Computed values

Calculations on MgPtTeO6 in P312 with r2SCAN+rVV10 yield a calculated Eg of 2.60 eV.
With HSE06, we obtain for RbYP2O6 in P-31c a calculated Eg of 6.41 eV.
Calculations on ordered BeSe0.6S0.4 in Cmc21 with DD-RSH-CAM with spin-orbit coupling yield a calculated Eg of 4.67 eV.
With PBE0, we obtain for RbKMgF4 in R3m a calculated Eg of 8.42 eV.
Calculations on Pb2ZnF6 in Fmm2 with DD-RSH-CAM with spin-orbit coupling yield a calculated Eg of 7.78 eV.
Calculations on CuAuI2 in P3121 with HSE06 yield a calculated Eg of 3.08 eV.
Calculations on InHf2NbO8 in P1 with r2SCANh yield a calculated Eg of 4.28 eV.
With r²SCAN, we obtain for Zr3Fe2H9 in P2/m a calculated Eg of 0.00 eV.
With HSEsol, we obtain for NaNbS2 in P-6m2 a calculated Eg of 0.97 eV.
Calculations on K2GeBr6 in Fm-3m with HSE06 yield a calculated Eg of 1.49 eV.
With HSE06, we obtain for KBa4Sb3O in I4/mcm a calculated Eg of 1.63 eV.
With PBE0, we obtain for KIF4 in P2/c a calculated Eg of 5.48 eV.
When Cs0.5Rb0.5SnI3 (alloy, Pnma) is measured, the band gap is 1.5 eV (film, photoluminescence peak). Calculations on ordered Cs0.5Rb0.5SnI3 in Pm with HSEsol yield a calculated Eg of 2.60 eV.
Calculations on RbGaS3 in P21/c with r2SCAN+rVV10 yield a calculated Eg of 2.74 eV.
As measured, PbBiO2I (alloy, I4/mmm) has a band gap of 2.39 eV (optical absorption edge). Calculations on PbBiO2I in Pnma with r2SCAN+rVV10 yield a calculated Eg of 2.38 eV.
Calculations on KAlH4 in I41/a with HSE06 yield a calculated Eg of 5.84 eV.